First-principles data

PdPb₂ (space group #140) by DFT-PBEsol → unit cell dimension a 6.880 angstrom, c 5.808 angstrom, ρ_calc 12.58 g/cc, average nearest-neighbor distance ⟨d_NN⟩ 2.940 angstrom; vs experiment: a = 6.863, c = 5.84 Å (powder XRD)
W₃MoGe₃Si₅ (space group #8), -1.6% uniaxial strain along [001] by DFT-PBE → unit cell dimension a 8.047 angstrom, b-axis lattice constant 4.634 angstrom, c 9.115 angstrom, ρ_calc 9.829 g/cc, average nearest-neighbor distance ⟨d_NN⟩ 2.605 angstrom, minimum first-shell coordination distance d_min of W 2.580 angstrom
TiTa₇Al₂C₆ (space group #156), -1.5% biaxial strain in the (0001) plane by DFT-r2SCAN → unit cell dimension a 3.074 angstrom, c 24.40 angstrom, ρ_calc 11.98 g/cc, average nearest-neighbor distance ⟨d_NN⟩ 2.256 angstrom, minimum first-shell coordination distance d_min of C 2.102 angstrom, maximum distance from C to its first-shell neighbors 2.236 angstrom
K4ZnP2 (space group R-3m) by DFT-PBE → unit cell dimension a 5.657 angstrom, c 26.27 angstrom, ρ_calc 1.942 g/cc, average nearest-neighbor distance ⟨d_NN⟩ 2.846 angstrom, minimum first-shell coordination distance d_min of Zn 2.224 angstrom, maximum distance from Zn to its first-shell neighbors 2.224 angstrom; vs experiment: a = 5.664 Å (single crystal, single-crystal X-ray diffraction)
WMo3Se8 (space group P-6m2), +1.5% biaxial strain in the (0001) plane by rev-vdW-DF2 → unit cell dimension a 3.352 angstrom, c 25.90 angstrom, ρ_calc 7.271 g/cc, average nearest-neighbor distance ⟨d_NN⟩ 2.551 angstrom, minimum first-shell coordination distance d_min of Mo 2.550 angstrom, maximum distance from Mo to its first-shell neighbors 2.550 angstrom
Nb₂CN (space group #166) by DFT (LDA) → unit cell dimension a 3.109 angstrom, c 30.42 angstrom, ρ_calc 8.287 g/cc, average nearest-neighbor distance ⟨d_NN⟩ 2.188 angstrom, minimum first-shell coordination distance d_min of Nb 2.181 angstrom, maximum distance from Nb to its first-shell neighbors 2.211 angstrom
PdAl₂Ge₂ (space group #164) by DFT (LDA) → unit cell dimension a 4.051 angstrom, c 6.112 angstrom, ρ_calc 5.842 g/cc, average nearest-neighbor distance ⟨d_NN⟩ 2.591 angstrom
ScTaO4 (space group P21), -0.5% uniaxial strain along [100] by DFT-PBE → unit cell dimension a 5.033 angstrom, b-axis lattice constant 5.104 angstrom, c 5.280 angstrom, ρ_calc 7.198 g/cc, average nearest-neighbor distance ⟨d_NN⟩ 2.026 angstrom, minimum first-shell coordination distance d_min of O 1.957 angstrom
HfFe₆Ge₆ (space group #191), no spin by DFT-PBEsol → unit cell dimension a 4.994 angstrom, c 7.755 angstrom, ρ_calc 9.412 g/cc, average nearest-neighbor distance ⟨d_NN⟩ 2.434 angstrom; vs experiment: HfFe6Ge6 (P6/mmm): a = 5.045, c = 8.032 Å (X-ray diffraction)
BaMn₃SnO₉ (space group #188) by PBE+U → unit cell dimension a 7.137 angstrom, c 10.38 angstrom
HfZrNi2Si4 (space group Pm) by DFT (LDA) → unit cell dimension a 5.122 angstrom, b-axis lattice constant 3.816 angstrom, c 5.595 angstrom, ρ_calc 7.584 g/cc, average nearest-neighbor distance ⟨d_NN⟩ 2.424 angstrom, cell angle beta (conventional cell) 90.05 degrees
Pt₅NiGe₃Si (space group #38) by DFT-PBEsol → unit cell dimension a 7.365 angstrom, b-axis lattice constant 3.463 angstrom, c 11.95 angstrom, ρ_calc 13.96 g/cc, average nearest-neighbor distance ⟨d_NN⟩ 2.466 angstrom, minimum first-shell coordination distance d_min of Pt 2.409 angstrom
ZrPtS4 (space group P2/m) by PBE+D3(BJ) → unit cell dimension a 5.625 angstrom, b-axis lattice constant 3.609 angstrom, c 5.825 angstrom, ρ_calc 5.829 g/cc, average nearest-neighbor distance ⟨d_NN⟩ 2.449 angstrom, cell angle beta (conventional cell) 92.92 degrees
tetragonal AgGaS₂, -1% biaxial strain in the (001) plane by DFT (LDA) → unit cell dimension a 5.534 angstrom, c 10.66 angstrom, ρ_calc 4.919 g/cc, average nearest-neighbor distance ⟨d_NN⟩ 2.327 angstrom, minimum first-shell coordination distance d_min of Ga 2.285 angstrom, maximum distance from Ga to its first-shell neighbors 2.285 angstrom; vs experiment: unstrained AgGaS2 (chalcopyrite, I-42d): a = 5.75 Å (300 K), density 4.72 g/cm³ (X-ray)
LuNi₃Al₂ (space group #191) by DFT-PBE → unit cell dimension a 5.160 angstrom, c 3.788 angstrom
hexagonal Gd₂O₃ by DFT-PBE → unit cell dimension a 3.743 angstrom, c 5.961 angstrom, ρ_calc 8.321 g/cc, average nearest-neighbor distance ⟨d_NN⟩ 2.326 angstrom; vs experiment: Gd2O3 (Ia-3): density 7.6 g/cm³ (X-ray density)